crystal & symmetry & case & functional & remark & result & experimental value \\
\hline
In5GeSb3Te(232) & No. 1 & - & r2SCAN+rVV10 & - & surface energy σ 0.57 J/m2 & - \\
Mg30FeGeO32 & No. 123 & - & r2SCAN+U & - & computed bandgap 2.95 eV & - \\
Zn4OS3 & P-43m & - & HSE06 & - & phonon thermal conductivity along a at 300 K from the BTE with HSE06 force constants 21.01 W/(m K); lattice thermal conductivity along the b axis at 300 K from the Boltzmann transport equation with HSE06 21.01 W/(m K); c-axis lattice thermal conductivity at 300 K from the Boltzmann transport equation with HSE06 21.01 W/(m K); Λ at κ_cum/κL = 0.5 (HSE06 phonon BTE, 300 K) 241.7 nm; mean phonon thermal conductivity κph at 300 K for isotopically pure material (Boltzmann transport, HSE06) 21.86 W/(m K); τ_4ph⁻¹/τ_tot⁻¹ for heat-carrying phonons at T = 300 K (HSE06, Boltzmann equation) 15.8 % & - \\
Hf3P & No. 86 & - & r2SCAN & - & second-largest principal plasma energy ħω_p as a fraction of the largest 0.68; fraction of incident solar radiation absorbed by a flat surface 44 %; visible light transmittance of a film 10 nm thick 23 %; localized surface plasmon resonance quality factor −ε1/ε2 at 633 nm 0.00; reflectance R at λ = 633 nm 55 %; polarization contrast in reflectance at 633 nm 4 points & - \\
Cu2Mg3O5 & No. 12 & - & r2SCAN+U & - & maximum local magnetic moment 0.57 Bohr magnetons; saturation magnetization 0.00 T; lowest energy among non-FM spin configurations, referenced to FM -173 meV per magnetic atom & - \\
BaB4S7 & No. 31 & - & G0W0 from r2SCAN & - & computed difference between the direct and fundamental G0W0 band gaps without excitonic effects 0.00 eV & - \\
Zr3TlO & No. 63 & - & r2SCAN & - & density 8.86 g/cm³; E_hull (compound itself excluded from the hull) 43 meV/atom; cohesive energy of the solid 5.63 eV per atom; D(EF) 0.53 per eV per atom & - \\
thiospinel CuIr2S4 & Fd-3m & wavelength: 633, thickness: 10 & r2SCAN+rVV10 & - & lowest principal plasma energy 2.29 eV; second-largest principal plasma energy ħω_p as a fraction of the largest 1; optical transmission window width above the lowest-energy plasmon 0.00 eV; reflectance R at λ = 633 nm 33 %; localized surface plasmon resonance quality factor −ε1/ε2 at 633 nm 0.00; CIE 1976 lightness (L*) 66 & - \\
BaCu2As4 & Fddd & (133) surface & r2SCAN & - & vacuum work function 4.04 eV & - \\
CaSc2O4 & No. 63 & temperature: 300, mass of: Sc, mass: 175.0 & Boltzmann equation in r2SCAN, with Sc's mass set to 175 & - & wave-like tunneling fraction of the lattice thermal conductivity at 300 K from the Boltzmann transport equation in r2SCAN with the mass of one element altered 4.08 %; Γ_4ph/Γ_total of heat-carrying phonons at 300 K (r2SCAN, BTE, mass of one element changed) 7.8 %; κ-weighted median phonon MFP at 300 K with mass substitution on one element (Boltzmann transport, r2SCAN meta-GGA) 27.9 nm; κph,a (300 K, r2SCAN BTE, modified mass for one atomic species) 12.43 W/(m K); b-direction κph at 300 K from the Peierls–Boltzmann equation at the r²SCAN level, with one element assigned a different atomic mass 7.44 W/(m K); c-axis lattice thermal conductivity at 300 K from the Boltzmann transport equation in r2SCAN with the atomic mass of one element altered 6.61 W/(m K) & - \\
TiNb3O6 & No. 148 & - & AMSET (r2SCAN's bands fitted to HSE06's, with spin-orbit coupling) & - & relative contribution of polar optical phonons to hole scattering in the pure crystal at 300 K 86 %; AMSET p-type PF_best/PF_worst at 300 K and the optimal doping for the best axis 21.5; peak thermoelectric power factor (PF) for holes along the most favorable axis calculated with AMSET at 300 K 28.4 μW/(cm K²); σ (p = 10¹⁹ cm⁻³, 300 K, AMSET) 20 S/cm; μh (p = 10¹⁹ cm⁻³, 300 K, AMSET) 12 cm²/Vs & - \\
BaSrMgP2 & No. 36 & temperature: 300 & r2SCAN+rVV10 & - & κL along the highest-κ direction at 300 K (r2SCAN, BTE) 4.37 W/(m K); κL (avg., isotopically pure, 300 K, r2SCAN-BTE) 3.31 W/(m K); four-phonon contribution to the total scattering rate of heat-carrying phonons at 300 K (BTE, r2SCAN) 4.1 %; r2SCAN BTE mean free path Λ50 at 50% thermal conductivity accumulation at 300 K 44.0 nm; lattice thermal conductivity κa at 300 K from r2SCAN BTE calculations 4.37 W/(m K); lattice thermal conductivity along the b axis at 300 K (BTE, r2SCAN) 2.38 W/(m K) & - \\
CsCdI3 & No. 194 & - & r2SCAN+rVV10 & - & volume per atom 41.8 Å^3/atom & - \\
Tm5URu6 & Immm & - & r2SCAN & - & density 12.61 g/cm³; E_hull (compound itself excluded from the hull) -92 meV/atom; D(EF) 0.45 per eV per atom & - \\
Sr3Ir(CN)3 & No. 176 & - & perturbation theory (r2SCAN) & - & AMSET input high-frequency relative permittivity 5.1 & - \\
ZnTe & F-43m & - & r2SCAN & - & volume per atom 28.6 Å^3/atom & volume = 28.22 Å³/atom (diffraction) \\
zincochromite (ZnCr2O4) & - & - & r2SCAN, Reuss's bound at 300 K & - & r2SCAN-calculated K_Reuss at 300 K 193.6 GPa & bulk modulus = 183.1 GPa (spinel) \\
RbScSnO4 & No. 6 & - & HSE06 & - & formation energy -2.36 eV per atom & - \\
HfZrN2 & No. 166 & - & phonons alone in PBEsol, at 300 K & - & electron mean free path λ (300 K) 6.0 nm & - \\
Sc3NbO & No. 221 & - & r2SCAN & - & mean imaginary relative permittivity ε″ due to interband transitions in the 800–2500 nm range 26.3; ⟨σ_abs⟩/V over the 700–1350 nm band for a small sphere in H₂O 6.4 μm² per μm³; ⟨σ_abs⟩/V over the 400–700 nm band for a small sphere in H₂O 17.5 μm² per μm³ & - \\
Sr-åkermanite (Sr2MgSi2O7) & - & - & DD-RSH-CAM with spin-orbit coupling & - & computed DD-RSH-CAM direct–fundamental gap difference Eg,dir − Eg 0.32 eV & - \\
Sc2SnI2 & No. 166 & - & r2SCAN & - & bulk modulus B 17 GPa & - \\
Na6CrF12 & No. 2 & - & r2SCAN & - & volume per atom 13.6 Å^3/atom & - \\
Tb3OsB7 & No. 63 & - & r2SCAN & - & formation energy -0.68 eV per atom & - \\
Fe5Co4 & No. 139 & - & r2SCAN & - & volume per atom 11.4 Å^3/atom & - \\
defect chalcopyrite ZnGa2Te4 & I-4 & - & ensemble Monte Carlo (on r2SCAN's valleys corrected by HSE06) & - & electron drift velocity under an applied field of 20 kV/cm 0.302 10⁷ cm/s & - \\
BaSn2P2 & No. 166 & - & HSE06 & - & HSE06 hole DOS mass 0.28 mₑ; hole Fermi surface complexity factor (HSE06) 0.8; minimum effective mass of holes over all directions at the HSE06 level 0.31 mₑ; maximum effective mass of holes over all directions with the HSE06 hybrid functional 0.33 mₑ; minimum same-k energy spacing between the topmost valence band and the next near the valence band maximum in HSE06 2.00 eV; assured valence-band Fermi surface complexity factor Nv*K* from HSE06 0.8 & - \\
Ac2Hg5 & Ibam & - & r2SCAN & - & mean imaginary relative permittivity ε″ due to interband transitions in the 800–2500 nm range 49.6; ⟨σ_abs⟩/V over the 700–1350 nm band for a small sphere in H₂O 4.4 μm² per μm³; ⟨σ_abs⟩/V over the 400–700 nm band for a small sphere in H₂O 20.6 μm² per μm³ & - \\
KAlSb4 & No. 62 & - & r2SCAN+rVV10 & - & κL along the highest-κ direction at 300 K (r2SCAN, BTE) 3.30 W/(m K); κL enhancement of the isotopically pure crystal over natural abundance at 300 K in r2SCAN with van der Waals interactions 1.38 % & - \\
AgCuZnSiTe4 & No. 82 & - & r2SCAN+rVV10 & - & κL along the highest-κ direction at 300 K (r2SCAN, BTE) 2.97 W/(m K) & - \\
DyWB4 & No. 55 & - & r2SCAN & - & lattice thermal conductivity κa at 300 K from r2SCAN BTE calculations 37.01 W/(m K); lattice thermal conductivity along the b axis at 300 K (BTE, r2SCAN) 32.86 W/(m K); κL along c at 300 K (r2SCAN-BTE) 44.66 W/(m K); r2SCAN BTE mean free path Λ50 at 50% thermal conductivity accumulation at 300 K 244.6 nm; κL (avg., isotopically pure, 300 K, r2SCAN-BTE) 41.49 W/(m K); four-phonon contribution to the total scattering rate of heat-carrying phonons at 300 K (BTE, r2SCAN) 2.2 % & - \\
BaCa2RhO5(011) & No. 71 & - & r2SCAN & may be polar & surface energy σ 1.38 J/m2 & - \\